[SevenNet-l3i5 (machine-learned potential)] MgAl2O4 spinel (Fd-3m): longitudinal speed of sound in a polycrystal = 9.435 km/s, transverse speed of sound in a polycrystal = 5.226 km/s, elastic Debye temperature = 811.5 K [experimental value: longitudinal speed of sound 9.82 km/s (Voigt-Reuss-Hill average of measured elastic constants), transverse speed of sound 5540 m/s (spinel, polycrystal), Debye temperature 862 K (300 K, from elastic constants, derived from measured elastic moduli at T)]